Calculated properties

crystal  space group  case  method  remark  result  measured
NbMo  Cmmm  (100) surface, 6.5 Å film  WC  -  electron work function 3.81 eV  -
HfNbCN  P3m1  -  DFT (PBE)  -  average DOS within approximately ±0.2 eV of the Fermi level 0.167 states/eV per atom; mean carrier speed at the Fermi energy 4.982 10⁵ m/s  -
Y3Au2  -  (100) film, approx. thickness 8 Å, Pt instead of the outermost Au  DFT (PBEsol)  -  average DOS within approximately ±0.2 eV of the Fermi level 1.064 states/eV per atom  -
HfGe2  -  (001) film, about 9 Å thick  DFT (LDA)  -  average DOS within approximately ±0.2 eV of the Fermi level 0.358 states/eV per atom  -
Ni2Cu3 (100)  C2/m  3.6 Å thin film  DFT (LDA)  -  electron work function 5.08 eV  -
HfTa2Ge2Si4 (001)  C222  20.1 Å thin film  PET-OMat-S (machine-learned potential)  -  surface energy 2.05 J/m²  -
SnGe2N4  Cc  point defect Sb_Ge (site 2 of 2), site fraction 1/8  DFT (LDA)  doubtful  total magnetic moment per cell 0.072 Bohr magnetons; largest single-site spin moment (m_max) 0.015 Bohr magnetons  -
InNbP2Br2  Pm  sheet, 2-layer  PBE+D3(BJ)  -  ⟨dNN⟩ 2.532 Å; thickness between the outermost atoms 9.309 Å; average layer-to-layer distance 6.055 Å  -
Ge2SbGaTe5  P3m1  -  vdW-DF-cx  -  average DOS within approximately ±0.4 eV of the Fermi level 0.327 states/eV per atom  -
zinc blende HfC (110)  F-43m  5.4 Å thin film  DFT (LDA)  -  electron work function 3.31 eV  HfC (Fm-3m): work function 4.63 eV
MgCdZn2O4  Pm  Li substituting for Zn (site 2 of 2), 1 in 8  DFT (PBE)  -  lattice parameter along the a axis 5.442 Å; b 3.350 Å; c 5.827 Å; doped-site bond distance d_avg, averaged over the 4 nearest neighbours 2.002 Å; change in average atomic volume -0.982 %  -
HfZrTiN3  P3m1  neutral point defect V_Hf, 24-atom supercell, referenced to the pure elements  PET-MAD-S 1.6 (machine-learned potential)  -  defect formation energy 2.65 eV  -
GeBiSbTe4  R3m  -  MS2  -  me* 0.10 mₑ  -
InAlAsSb  P3m1  neutral Sb-on-Al antisite, 36-atom cell  DFT (LDA)  -  average nearest-neighbor outward relaxation at the defect site 0.230 Å; largest atomic shift in the host crystal 0.313 Å  -
ZrTi2N3  Immm  -  DFT (PBEsol)  -  formation energy from the elements -1.90 eV/atom  -
Li9BiSb2  Immm  -  DFT (PBE)  -  theoretical band gap 0.45 eV  -
BiSbSe2Br2  P2_1/m  -  HSE06@PBE  -  theoretical maximum gap around the Fermi energy 1.844 eV; theoretical energy gap between occupied and unoccupied states 1.844 eV  -
B20 MnSi (001)  -  4.5 Å thin film  DFT (PBEsol)  -  ⟨dNN⟩ 2.335 Å; film thickness (nucleus to nucleus) 3.002 Å; shortest interatomic distance 2.305 Å  -
KZnBi (100)  P4/nmm  9.4 Å thin film  rSCAN  doubtful: it includes the strain energy of another functional's geometry  surface energy 0.27 J/m²  -
Zr2W2C3  R3m  neutral point defect V_W (site 1 of 2), 28-atom supercell, referenced to the pure elements  DFT (r2SCAN)  -  defect formation energy 3.34 eV  -
Ti (110)  Fm-3m  11.5 Å thin film  MEAM (force field)  -  surface energy 2.59 J/m²  Ti (P63/mmc): mean surface energy 1.7 J/m²
InGaAlP3  P3m1  -  HSE06@PBE  -  theoretical maximum gap around the Fermi energy 1.951 eV; theoretical energy gap between occupied and unoccupied states 1.951 eV  -
VTaC2  R-3m  (10-10) surface, 3.5 Å film  DFT (PBEsol)  -  average DOS within approximately ±0.2 eV of the Fermi level 0.593 states/eV per atom  -
InBP2  R3m  point defect Hg_In, site fraction 1/7  revPBE+D3(BJ)  doubtful: it includes the strain energy of another functional's geometry  substitution energy E_sub 0.33 eV  -
FeB-type ZrGe  -  -  PET-OMat-S (machine-learned potential)  -  formation energy from the elements -0.81 eV/atom  -
SiGe  C2/c  neutral point defect Ge_Si, 32-atom simulation cell, Ge-rich chemical potentials  DFT (r2SCAN)  -  defect formation energy 0.37 eV  -
GaAlP2 (11-20)  R3m  7.8 Å thin film  LAK  -  electron affinity χ 4.05 eV  -
β-InSe  P6_3/mmc  sheet, 2-layer  HSE06@PBE  -  theoretical Eg (direct) 1.754 eV  bulk InSe (P63/mmc): band gap 1.34 eV (12 K, photoluminescence)
CSi5  P3m1  neutral point defect V_Si (site 2 of 5), 24-atom supercell  rev-vdW-DF2  doubtful  average DOS within approximately ±0.4 eV of the Fermi level 0.242 states/eV per atom  -
InP3O9  Cc  -  r2SCAN+D3(BJ)  doubtful: it includes the strain energy of another functional's geometry  formation energy from the elements -2.20 eV/atom  -
Sn3Si  R3m  -  DFT (PBE)  -  average DOS within approximately ±0.2 eV of the Fermi level 0.077 states/eV per atom  -
Si3CGe2  Cm  point defect B_Si (site 2 of 6), site fraction 1/18  r2SCAN+D3(BJ)-ATM  -  substitution energy E_sub 0.47 eV  -